Simulation summary

TM predicts that CsIBr₆ (#12) has a calculated bandgap energy of 1.26 eV.

rVV10 gives BaSbTe₂F (#14) an incompressibility of 25 GPa.

PET-OMat-S (machine-learned potential) gives Ru₃AgCu₄ (#10) a volume per atom of 13.5 Å³/atom.

PBEsol+DMFT predicts that Sc₂CoCGe (#12) has a largest screened d-shell local moment in the paramagnetic phase of 0.088 μB, a largest equal-time local magnetic moment of any d shell of 1.447 μB and a mass enhancement factor of 1.084.

DFT (r2SCAN) predicts that IrPtRh₄Ni₂Al₈ (#44) (-1.5% [001] uniaxial strain) has an a of 5.876 angstrom, a lattice parameter b of 8.472 angstrom, a c lattice constant of 8.374 angstrom, a ρ_calc of 9.019 g/cc, a mean NN distance of 2.541 angstrom and a minimum first-shell distance around Ir of 2.523 angstrom.

PBEsol+D3(BJ) gives Au₂Ga₂S₃Te (#5) a calculated bandgap energy of 0.83 eV.

CHGNet 0.3.0 (machine-learned potential) predicts that LuGa2Al2 (I4/mmm) (+2% biaxial strain in the (001) plane) has an energy relative to the unstrained structure of 2.592 meV per atom and an average in-plane stress (tensile positive) of 1.137 GPa.

DFT (PBEsol) predicts that PbTiTeO₆ (#188) has a hole effective mass (harmonic mean over directions) of 0.642 m_e, a shear modulus (VRH average) of 37.11 GPa, an aggregate Young's modulus Y (VRH) of 99.34 GPa, an elastic constant C11 of 204.6 GPa and an elastic constant C12 of 122.9 GPa.

DFT (r2SCAN) predicts that Ba₂GaO₃Br (#129) has a hole effective mass (harmonic mean over directions) of 1.763 m_e.

MACE-MPA-0 (machine-learned potential) gives WIr2Co (I4/mmm) a formation enthalpy of -0.22 eV per atom.

DFT (r2SCAN) gives In₄GaScAs₆ (#25) a calculated minimum direct band gap of 0.712 eV.

PET-MAD-S 1.6 (machine-learned potential) gives CaLaIr₃Rh (#166) a volume per atom of 18.4 Å³/atom.

PET-OMat-S (machine-learned potential) predicts that Zr3In2Ga (P4/mmm) has a shear modulus (VRH average) of 44.44 GPa, an aggregate Young's modulus Y (VRH) of 115.2 GPa, an elastic constant C11 of 149.3 GPa, an elastic constant C12 of 56.06 GPa, an elastic constant C13 of 72.60 GPa and an elastic constant C33 of 144.2 GPa.

r²SCAN+rVV10 gives HgSnSeTe (#38) (remark: doubtful) a mean magnitude of the group velocity on the Fermi surface of 10.11 10⁵ m/s.

hybrid DFT (HSE06) gives Y4SnSbS2 (P2/m) (-1.6% biaxial strain in the (010) plane) a calculated bandgap energy of 0.00 eV.

rSCAN predicts that HfWCSi (R3m) has a mean magnitude of the group velocity on the Fermi surface of 3.683 10⁵ m/s.

HSE06+D3(BJ) gives C₁₄H₈N₂ (#4) (remark: doubtful: this method may have relaxed the cell to another structure than the given one) a volume per atom of 10.3 Å³/atom. In experiments on C14H8N2 (P21), the volume is 10.79 Å³/atom (173 K, diffraction).

PET-OMat-S (machine-learned potential) gives Ni₂FeTaO₆ (#146) (remark: without LO-TO splitting) a highest-frequency Γ mode without LO–TO splitting of 761 cm-1.

SevenNet-0 (machine-learned potential) gives NbCu₇ (#225) ((001)-plane biaxial strain: +1.6%) an energy relative to the unstrained structure of 1.194 meV per atom and an average in-plane stress (tensile positive) of 0.825 GPa.

DFT (r2SCAN) gives VHfTaO₆ (#102) a magnetic moment per atom of 0.22 Bohr magnetons per atom.

hybrid DFT (HSE06) predicts that Ca₂Ti₂SnO₈ (#12) has a minimum first-shell distance around Ti of 1.883 angstrom and a first-shell Ti bond distance (max.) of 2.123 angstrom.

DFT-LDA predicts that CrAs₂ (#194) has a volume per atom of 16.4 Å³/atom.

DFT (r2SCAN) gives CrCo2Ge (P4/mmm) (-1.6% biaxial strain in the (110) plane) a magnetic moment per atom of 1.00 Bohr magnetons per atom.

DFT (PBE) gives KBa₂Fe₆As₆ (#12) an a of 16.76 angstrom, a lattice parameter b of 5.583 angstrom, a c lattice constant of 7.088 angstrom and a β (conventional cell) of 113.2 degrees.